[DFT (PBEsol)] rock-salt InN (space group Fm-3m): aggregate compressional wave velocity V_P = 6.137 km s⁻¹, polycrystalline transverse sound velocity = 3.514 km s⁻¹, θ_D from elastic constants = 501.6 K [expt.: InN (wurtzite, P63mc): Debye temperature = 660 K (calorimetric, calorimetry)]
[MACE-MPA-0 (machine-learned potential)] rock salt tin monosulfide: aggregate compressional wave velocity V_P = 4.155 km s⁻¹, polycrystalline transverse sound velocity = 2.055 km s⁻¹, θ_D from elastic constants = 234.5 K [expt.: SnS (Pnma): longitudinal speed of sound = 3715 m/s, or 3.715 km/s (ultrasonic pulse echo), transverse speed of sound = 1701 m/s, or 1.701 km/s (ultrasonic pulse echo); SnS (phase not stated): Debye temperature = 270 K (80 K)]
[SevenNet-0 (machine-learned potential)] Sb2Ti2O7 (space group Fd-3m): aggregate compressional wave velocity V_P = 6.753 km s⁻¹, polycrystalline transverse sound velocity = 3.416 km s⁻¹, θ_D from elastic constants = 494.4 K
[DFT (PBEsol)] L12 Pd₃Sn: aggregate compressional wave velocity V_P = 4.757 km s⁻¹, polycrystalline transverse sound velocity = 2.388 km s⁻¹, θ_D from elastic constants = 318.3 K
[DFT (PBE)] GaAl₃N₂P₂ (space group No. 6): aggregate compressional wave velocity V_P = 7.964 km s⁻¹, polycrystalline transverse sound velocity = 4.503 km s⁻¹, θ_D from elastic constants = 601.9 K
[PET-OMat-S (machine-learned potential)] ε-FeSi-type nickel monosilicide: aggregate compressional wave velocity V_P = 6.072 km s⁻¹, polycrystalline transverse sound velocity = 2.509 km s⁻¹, θ_D from elastic constants = 375.2 K [expt.: NiSi (Pnma): Debye temperature = 497 K (single crystal, calorimetric, T^3 term of the low-temperature specific heat)]
[MACE-MPA-0 (machine-learned potential)] InTiO₃ (space group No. 221): aggregate compressional wave velocity V_P = 7.333 km s⁻¹, polycrystalline transverse sound velocity = 3.489 km s⁻¹, θ_D from elastic constants = 507.3 K
[PBE+D4] 2H-SiC (space group P63mc): aggregate compressional wave velocity V_P = 12.17 km s⁻¹, polycrystalline transverse sound velocity = 7.750 km s⁻¹, θ_D from elastic constants = 1167 K [expt.: SiC (3C, F-43m): Debye temperature = 1200 K (quoted as acoustic-phonon Debye temperature, approximate); SiC (phase not stated): longitudinal speed of sound = 11.82 km/s (ceramic, 293 K, sintered), transverse speed of sound = 7.49 km/s]
[GFN1-xTB (tight binding)] wurtzite SiGe (space group P63mc): aggregate compressional wave velocity V_P = 5.914 km s⁻¹, polycrystalline transverse sound velocity = 3.244 km s⁻¹, θ_D from elastic constants = 377.7 K
[SevenNet-l3i5 (machine-learned potential)] Cr3Si-type Ta₃Si: aggregate compressional wave velocity V_P = 4.822 km s⁻¹, polycrystalline transverse sound velocity = 2.556 km s⁻¹, θ_D from elastic constants = 332.9 K
[MACE-MPA-0 (machine-learned potential)] MgPbO3 (space group Pm-3m): aggregate compressional wave velocity V_P = 5.493 km s⁻¹, polycrystalline transverse sound velocity = 2.782 km s⁻¹, θ_D from elastic constants = 380.3 K
[SevenNet-l3i5 (machine-learned potential)] nickel: aggregate compressional wave velocity V_P = 6.065 km s⁻¹, polycrystalline transverse sound velocity = 3.090 km s⁻¹, θ_D from elastic constants = 465.9 K [expt.: longitudinal speed of sound = 5.6 km/s (approximate), transverse speed of sound = 3.078 km/s (293 K, unmagnetized, hard), Debye temperature = 450 K (fcc)]
[DFT (PBEsol)] B1 zinc telluride: aggregate compressional wave velocity V_P = 3.733 km s⁻¹, polycrystalline transverse sound velocity = 1.881 km s⁻¹, θ_D from elastic constants = 222.5 K [expt.: ZnTe (F-43m): longitudinal speed of sound = 3.8 km/s (298 K), Debye temperature = 219.3 K (calorimetric, extrapolated to 0 K)]
[PET-OMat-S (machine-learned potential)] L12 Cu₃Au: aggregate compressional wave velocity V_P = 4.046 km s⁻¹, polycrystalline transverse sound velocity = 1.859 km s⁻¹, θ_D from elastic constants = 262.7 K [expt.: Debye temperature = 285 K (calorimetric, ordered)]
[PET-OMat-S (machine-learned potential)] MgTiAgTl (space group F-43m): aggregate compressional wave velocity V_P = 3.557 km s⁻¹, polycrystalline transverse sound velocity = 1.711 km s⁻¹, θ_D from elastic constants = 212.2 K
[PET-OMat-S (machine-learned potential)] cesium lead chloride (space group No. 221), constrained to the CsPbBr₃ lattice: aggregate compressional wave velocity V_P = 2.402 km s⁻¹, polycrystalline transverse sound velocity = 1.451 km s⁻¹, θ_D from elastic constants = 136.0 K [expt.: unstrained CsPbCl3 (cubic perovskite, Pm-3m): longitudinal speed of sound = 2.594 km/s (323 K, isotropic Hill average from single-crystal constants, pulse ultrasonic elastic constants), transverse speed of sound = 1.166 km/s (single crystal, 323 K, isotropic Hill average from single-crystal elastic constants, ultrasonic pulse), Debye temperature = 119 K (single crystal, 323 K, from elastic constants, isotropic Hill average from single-crystal elastic constants, ultrasonic pulse)]
[PET-OMat-S (machine-learned potential)] TiWCu₄ (space group No. 216): aggregate compressional wave velocity V_P = 4.897 km s⁻¹, polycrystalline transverse sound velocity = 2.471 km s⁻¹, θ_D from elastic constants = 348.5 K
[MACE-MPA-0 (machine-learned potential)] L21 TaFe₂Al: aggregate compressional wave velocity V_P = 6.373 km s⁻¹, polycrystalline transverse sound velocity = 3.466 km s⁻¹, θ_D from elastic constants = 490.5 K
[MACE-MPA-0+D3(BJ) (machine-learned potential)] CdTe₂ (space group No. 205): aggregate compressional wave velocity V_P = 3.009 km s⁻¹, polycrystalline transverse sound velocity = 1.448 km s⁻¹, θ_D from elastic constants = 155.4 K
[DFT (PBE)] SnGe (space group No. 194): aggregate compressional wave velocity V_P = 3.239 km s⁻¹, polycrystalline transverse sound velocity = 1.517 km s⁻¹, θ_D from elastic constants = 173.5 K
[SevenNet-l3i5 (machine-learned potential)] NbRu₂Ag (space group No. 225): aggregate compressional wave velocity V_P = 5.026 km s⁻¹, polycrystalline transverse sound velocity = 1.859 km s⁻¹, θ_D from elastic constants = 249.1 K
[MACE-MPA-0 (machine-learned potential)] Ba₂TaTiO₆ (space group No. 225): aggregate compressional wave velocity V_P = 6.100 km s⁻¹, polycrystalline transverse sound velocity = 3.464 km s⁻¹, θ_D from elastic constants = 478.6 K
[PET-MAD-S 1.6 (machine-learned potential)] NaCsGeBr₆ (space group No. 216): aggregate compressional wave velocity V_P = 2.516 km s⁻¹, polycrystalline transverse sound velocity = 1.321 km s⁻¹, θ_D from elastic constants = 133.6 K
[MACE-MPA-0 (machine-learned potential)] Fe₃NiN (space group No. 221): aggregate compressional wave velocity V_P = 6.612 km s⁻¹, polycrystalline transverse sound velocity = 3.504 km s⁻¹, θ_D from elastic constants = 532.0 K
[SevenNet-0 (machine-learned potential)] sodium chloride: aggregate compressional wave velocity V_P = 4.570 km s⁻¹, polycrystalline transverse sound velocity = 2.563 km s⁻¹, θ_D from elastic constants = 298.6 K [expt.: longitudinal speed of sound = 4.555 km/s (rock salt, 298 K, Hill average of measured single-crystal constants, ultrasonic pulse), transverse speed of sound = 2.58 km/s (298 K, isotropic medium value), Debye temperature = 321 K (from elastic constants at 4.2 K)]
[MACE-MPA-0 (machine-learned potential)] antiperovskite Cr₃GaN (space group No. 221): aggregate compressional wave velocity V_P = 6.609 km s⁻¹, polycrystalline transverse sound velocity = 3.251 km s⁻¹, θ_D from elastic constants = 486.0 K
[MACE-MPA-0+D3(BJ) (machine-learned potential)] NaSrIn₃P₄ (space group No. 215): aggregate compressional wave velocity V_P = 4.146 km s⁻¹, polycrystalline transverse sound velocity = 1.654 km s⁻¹, θ_D from elastic constants = 185.1 K
[DFT (r2SCAN)] Al₃PAs₂ (space group No. 44): aggregate compressional wave velocity V_P = 6.612 km s⁻¹, polycrystalline transverse sound velocity = 3.790 km s⁻¹, θ_D from elastic constants = 446.9 K
[PET-OMat-S (machine-learned potential)] RuGe (space group No. 221): aggregate compressional wave velocity V_P = 5.295 km s⁻¹, polycrystalline transverse sound velocity = 2.544 km s⁻¹, θ_D from elastic constants = 353.5 K
[MACE-MPA-0 (machine-learned potential)] LiCrRu₂ (space group No. 225): aggregate compressional wave velocity V_P = 5.354 km s⁻¹, polycrystalline transverse sound velocity = 2.790 km s⁻¹, θ_D from elastic constants = 402.6 K
[MACE-MPA-0 (machine-learned potential)] TiZn₃ (space group No. 221), constrained to the VZn₃ lattice: aggregate compressional wave velocity V_P = 5.923 km s⁻¹, polycrystalline transverse sound velocity = 3.130 km s⁻¹, θ_D from elastic constants = 431.7 K
[PET-OMat-S (machine-learned potential)] Sc₃AlSi (space group No. 221): aggregate compressional wave velocity V_P = 6.674 km s⁻¹, polycrystalline transverse sound velocity = 3.957 km s⁻¹, θ_D from elastic constants = 448.2 K